Calculated properties

compound; space group; system; method; remark; electron effective mass [electron masses]; expt.
wurtzite ZnS; -; -2% biaxial strain in the (0001) plane; GGA-PBEsol; -; 0.18; unstrained ZnS (P63mc): electron mass = 0.28 m_e (experimental value quoted from Madelung's 1992 compilation)
NaNCO; R3m; +2% biaxial strain in the (0001) plane; GGA-PBEsol; -; 0.66; -
rock-salt KI; -; -; GGA-PBE; -; 0.34; electron mass = 0.536 m_e (polaron mass, cyclotron resonance)
cubic BAs; F-43m, cubic; +1.5% biaxial strain in the (001) plane; revPBE; -; 0.30; -
NiTiGe; F-43m, cubic; on the lattice of TiPtGe; GGA-PBEsol; -; 1.01; -
xenotime-type LuAsO₄; -; -; DFT-LDA; -; 0.42; -
cubic AlP; -; +1% biaxial strain in the (001) plane; GGA-PBEsol; doubtful: the result may have an error that comes from the set-up or the analysis; 0.34; -
InB₃N₄; P-43m, cubic; -; GGA-PBEsol; -; 0.90; -